Computed values

orthorhombic Al2NbTi in Amm2, no. 38 by SCAN → density of states within about 0.4 eV of the Fermi level 0.593 states/eV per atom
Au5CuSn6 in P-3m1 by rSCAN → density of states within about 0.4 eV of the Fermi level 0.318 states/eV per atom
rhombohedral Al2ScYP4 in R-3m, no. 166 by DFT (PBE) → density of states within about 0.4 eV of the Fermi level 0.221 states/eV per atom
tetragonal FeO in I-4m2, no. 119 by WC → density of states within about 0.4 eV of the Fermi level 1.104 states/eV per atom, largest spin moment on one atom 2.504 μB [experiment: FeO (Fm-3m): ordered moment 4.03 μB (for Fe, for the composition Fe₀.₉₉O, at 8 K, by neutron diffraction, on a powder)]
monoclinic TiNbO4 in P21/c, no. 14 by SCAN → density of states within about 0.4 eV of the Fermi level 0.387 states/eV per atom, spin polarisation near the Fermi level 64.87 %, largest spin moment on one atom 0.471 μB
trigonal W3Ti2HfN6 in P3m1, no. 156, +1% biaxial strain in the (0001) plane by r2SCAN meta-GGA → density of states within about 0.4 eV of the Fermi level 0.372 states/eV per atom, energy relative to the unstrained cell 3.642 meV/atom, mean in-plane stress, positive in tension 5.993 GPa
Ti2NbCN2 in Amm2, +1% biaxial strain in the (100) plane, other dimensions held by r2SCAN+rVV10 → density of states within about 0.4 eV of the Fermi level 0.378 states/eV per atom
orthorhombic Nb2CN in Imma, no. 74 by LDA (VWN) → density of states within about 0.4 eV of the Fermi level 0.374 states/eV per atom
trigonal In5Cu6Ag in P3m1, no. 156, at 2 GPa by DFT (PBEsol) → density of states within about 0.4 eV of the Fermi level 0.342 states/eV per atom
monoclinic NiCo2Si6 in C2/c, no. 15 by DFT (PBEsol) → density of states within about 0.4 eV of the Fermi level 0.233 states/eV per atom, energy relative to the Immm order -0.030 meV/atom
AlB5As6 in P-62m by DFT-LDA (remark: doubtful) → density of states within about 0.4 eV of the Fermi level 0.074 states/eV per atom
TiWSn4 in Fdd2, +4.5% biaxial strain in the (001) plane, other dimensions held by DFT (PBEsol) → density of states within about 0.4 eV of the Fermi level 0.638 states/eV per atom, energy relative to the unstrained cell 60.33 meV/atom, mean in-plane stress, positive in tension 9.324 GPa
rhombohedral NbSi6C5Ge2 in R3m, no. 160 by DFT (PBEsol) → density of states within about 0.4 eV of the Fermi level 0.310 states/eV per atom
Pd5Al3 in Pbam, -3% biaxial strain in the (010) plane by DFT (PBEsol) → density of states within about 0.4 eV of the Fermi level 0.286 states/eV per atom, energy relative to the unstrained cell 25.58 meV/atom, mean in-plane stress, positive in tension -9.880 GPa
monoclinic Th2Sb2TeSe in P21/m, no. 11, at 3 GPa by r2SCAN meta-GGA → density of states within about 0.4 eV of the Fermi level 0.455 states/eV per atom
LiPdGa2 in Fm-3m by r2SCAN meta-GGA → density of states within about 0.4 eV of the Fermi level 0.229 states/eV per atom
monoclinic CrVSe2 in C2/m, no. 12 by DFT (PBE) → density of states within about 0.4 eV of the Fermi level 0.629 states/eV per atom, largest spin moment on one atom 3.413 μB
Co3NiSi8 in I4/mmm, +2% biaxial strain in the (001) plane by DFT-LDA → density of states within about 0.4 eV of the Fermi level 0.293 states/eV per atom
trigonal SnVSe4 in P-3m1, no. 164, +2% uniaxial strain along [11-20] by PBE+D3(BJ) → density of states within about 0.4 eV of the Fermi level 0.487 states/eV per atom, spin polarisation near the Fermi level 70.36 %, largest spin moment on one atom 1.352 μB, energy relative to the unstrained cell 1.701 meV/atom, uniaxial stress, positive in tension 1.321 GPa
hexagonal Ni7Si4 in P-6m2, no. 187 by WC → density of states within about 0.4 eV of the Fermi level 0.502 states/eV per atom
VCo2NiSi2 in Pmc21, +2.4% biaxial strain in the (001) plane by DFT-LDA → density of states within about 0.4 eV of the Fermi level 0.990 states/eV per atom, spin polarisation near the Fermi level 13.40 %, largest spin moment on one atom 1.081 μB
orthorhombic VTaO4 in Cmmm, no. 65, spins ferromagnetic by DFT (PBE) → density of states within about 0.4 eV of the Fermi level 0.486 states/eV per atom, spin polarisation near the Fermi level 91.60 %, largest spin moment on one atom 1.755 μB
CrN in I4/mmm by PW91 → density of states within about 0.4 eV of the Fermi level 0.447 states/eV per atom, largest spin moment on one atom 2.273 μB [experiment: CrN (phase not stated): ordered moment 2.36 μB (for Cr, 4.2 K, low-temperature distorted phase, neutron diffraction)]
hexagonal Al3Ga3Pd4La2 in P6/mmm, no. 191, +2% biaxial strain in the (10-10) plane, other dimensions held by DFT (PBEsol) → density of states within about 0.4 eV of the Fermi level 0.442 states/eV per atom, energy relative to the unstrained cell 11.41 meV/atom, mean in-plane stress, positive in tension 4.923 GPa
hexagonal CrTi6C4Zr in P-6m2, no. 187 by DFT (PBE) → density of states within about 0.4 eV of the Fermi level 0.604 states/eV per atom, spin polarisation near the Fermi level 3.48 %, largest spin moment on one atom 2.533 μB
CoIn3 in P42/mnm, +0.75% biaxial strain in the (001) plane by AM05 → density of states within about 0.4 eV of the Fermi level 0.447 states/eV per atom
orthorhombic SnMo3S4Se4 in Pmm2, no. 25 by DFT-LDA → density of states within about 0.4 eV of the Fermi level 0.239 states/eV per atom
monoclinic Zr2HfN3 in C2/m, no. 12 by PBE+rVV10L → density of states within about 0.4 eV of the Fermi level 0.307 states/eV per atom
orthorhombic Nb2TaN3 in Amm2, no. 38 by DFT-LDA → density of states within about 0.4 eV of the Fermi level 0.203 states/eV per atom
monoclinic Ru3WO8 in P2/m, no. 10 by optB86b-vdW (remark: doubtful: the average over energy may be far from the value at the Fermi level itself, and can even change the other way) → density of states within about 0.4 eV of the Fermi level 0.648 states/eV per atom
monoclinic InB5P6 in Cm, no. 8 by DFT (PBEsol) → density of states within about 0.4 eV of the Fermi level 0.085 states/eV per atom
monoclinic Al9Pt2 in P21/c, no. 14 by DFT (PBEsol) → density of states within about 0.4 eV of the Fermi level 0.272 states/eV per atom